formula & symmetry & system & method & remark & result & experimental value \\
\hline
cubic Tl$_3$TaTe$_4$ & I$\bar{4}$3m, cubic & - & SOGGA11 & - & ΔH$_f$ -0.44 eV atom⁻¹ & - \\
LiO & C2/m & - & G0W0+BSE & - & exciton binding energy (lowest direct state) 3.365 eV; lowest bright exciton energy 5.643 eV; real part of the complex refractive index at 589 nm with excitonic effects 1.611 & - \\
trigonal NaGaS$_2$ & P$\bar{3}$m1, trigonal & - & DFT-PBEsol & - & bulk modulus 59 GPa & - \\
trigonal Ti$_2$CN$_4$ & P$\bar{3}$m1, trigonal & - & DFT-PBEsol & - & bulk modulus 184 GPa & - \\
orthorhombic Hf$_3$GeC & Cmcm, orthorhombic & - & DFT-HSE06 & - & calculated VBM–CBM gap 0.00 eV & - \\
rhombohedral In$_5$Ga$_2$P$_5$As$_2$ & R3m, rhombohedral & - & GW (G0W0@PBE) & - & calculated VBM–CBM gap 0.85 eV & - \\
Heusler FeCo$_2$In & Fm$\bar{3}$m, cubic & - & DFT-r2SCAN & - & volume 13.1 Å³ per atom & volume = 11.67 Å³/atom (diffraction) \\
CsAgO2 & Pmmm & - & DFT-HSE06 & without LO-TO splitting & highest optical phonon frequency at Γ 568 cm^-1 & - \\
InFeB2O6 & R-3 & -2% uniaxial strain along [11-20] & DFT-r2SCAN & not the ground state & volume 9.7 Å³ per atom & - \\
tetragonal BaGaN & P4/nmm, tetragonal & - & DFT-HSE06 & - & N(E) within ~0.2 eV of E$_F$ 0.228 states/eV per atom & - \\
Mg2AgAl & P63/mmc & on the lattice of Mg2PdAl & DFT-PBEsol & - & N(E) within ~0.2 eV of E$_F$ 0.273 states/eV per atom & - \\
LiAlSnS4 & I-4 & - & DFT-PBEsol & - & volume 22.7 Å³ per atom & - \\